Simulation summary

r2SCAN run on Ti2NO in R-3m, on the lattice of Zr2NO finished: density of electronic states g(E) within roughly 0.2 eV on either side of the Fermi level = 0.482 states/eV per atom, avg. Fermi velocity v_F = 3.815 10⁵ m/s
r2SCAN run on Ag3ScF2Cl4 in I4/mmm, on the lattice of Na3ScF2Cl4 finished: electron effective mass = 0.60 m₀
LDA run on AlGa2N3 in Cc finished: calculated minimum direct energy gap = 2.820 eV [measured: AlGa2N3 (alloy, P63mc): band gap 4.09 eV (film, photoluminescence peak)]
r2SCAN run on YGa2BN4 in P3m1 finished: E_f = -0.55 eV atom⁻¹
PBE run on ThCr2Si2-type BaCo2As2 finished: ρ_calc = 6.775 g cm⁻³, average distance from each atom to its closest neighbor = 2.545 angstrom, lattice parameter a = 3.973 angstrom, lattice parameter c = 12.58 angstrom, average of the 4 shortest interatomic distances from the Co site = 2.330 angstrom [measured: a = 3.954, c = 12.641 Å (ThCr2Si2-type body-centered tetragonal, 300 K, powder XRD)]
AM05 run on Cs2PtC2 in P-3m1 finished: lowest optical phonon frequency at Γ (imaginary shown as negative) = 24.80 cm^-1
PBE+D3(BJ) run on CuAuClI in Pmm2, on the lattice of NaAuClI finished: average distance from each atom to its closest neighbor = 2.626 angstrom, average of the 2 shortest interatomic distances from the Cu site = 2.572 angstrom
PBE run on Al4PAs3 in Pc finished: ρ_calc = 3.299 g cm⁻³, average distance from each atom to its closest neighbor = 2.435 angstrom, lattice parameter a = 6.951 angstrom, cell length b = 8.036 angstrom, lattice parameter c = 6.950 angstrom, β (conventional cell) = 109.4 degrees
PET-OMat-S (machine-learned potential) run on ThBi2 in P4/nmm finished: bulk modulus B_0 = 62 GPa
PBE+D3(BJ) run on β-GaSe, +0.8% biaxial strain in the (0001) plane finished: lowest optical phonon frequency at Γ (imaginary shown as negative) = 18.24 cm^-1
MACE-MPA-0 (machine-learned potential) run on CsCl-type PtZr finished: E_f = -0.92 eV atom⁻¹ [measured: PtZr (Cmcm): formation enthalpy -190 kJ/mol]
PBE run on Hf3NbN4 in R-3m finished: E_f = -1.58 eV atom⁻¹
MACE-MPA-0 (machine-learned potential) run on ScGa2AlO6 in R3 finished: volume per atom = 10.1 Å³ per atom
PW91 run on Ba2RuNbO6 in P4/mmm finished: magnetic moment = 0.13 μB/atom
CHGNet 0.3.0 (machine-learned potential) run on MnFe2Si in R-3m finished: volume per atom = 10.9 Å³ per atom [measured: MnFe2Si (Fm-3m): volume 10.92 Å³/atom (diffraction)]
PBE run on Ge3Si3C2 in R3m finished: lattice parameter a = 3.544 angstrom, lattice parameter c = 35.94 angstrom, ρ_calc = 4.157 g cm⁻³, average distance from each atom to its closest neighbor = 2.122 angstrom
PBE run on CdZn5S4Se2 in P3m1 finished: single-crystal elastic constant C13 = 37.11 GPa, single-crystal elastic constant C33 = 119.2 GPa, single-crystal elastic constant C44 = 22.97 GPa, ν (Hill average) = 0.309, v_L (polycrystal) = 4.670 km/s, polycrystalline transverse sound velocity = 2.456 km/s
RPBE run on cubic BaTiO3 in Pm-3m finished: volume per atom = 13.4 Å³ per atom [measured: volume 13.61 Å³/atom (diffraction)]
rev-vdW-DF2 run on CdSnO2 in P4mm, at 0.5 GPa finished: lowest optical phonon frequency at Γ (imaginary shown as negative) = 111.8 cm^-1
LDA run on PbHgS2 in P-4m2 (remark: doubtful) finished: orientationally averaged effective hole mass (harmonic average) = 0.622 m₀
PBE run on PbSi5N8 in R-3m, +4.5% biaxial strain in the (0001) plane, other dimensions held finished: strain-induced change in total energy = 68.46 meV per atom, average of the two in-plane principal stresses (tension taken as positive) = 23.02 GPa
PBE+D3(BJ) run on CdI2 in R3m finished: E_f = -0.86 eV atom⁻¹ [measured: CdI2 (hexagonal): formation enthalpy -203.3 kJ/mol (298 K)]
SCAN run on Ba2SrTi3O9 in P4/mmm finished: calculated minimum direct energy gap = 2.439 eV
PBE run on Fe6CoNi in P4/mmm finished: magnetic moment = 2.23 μB/atom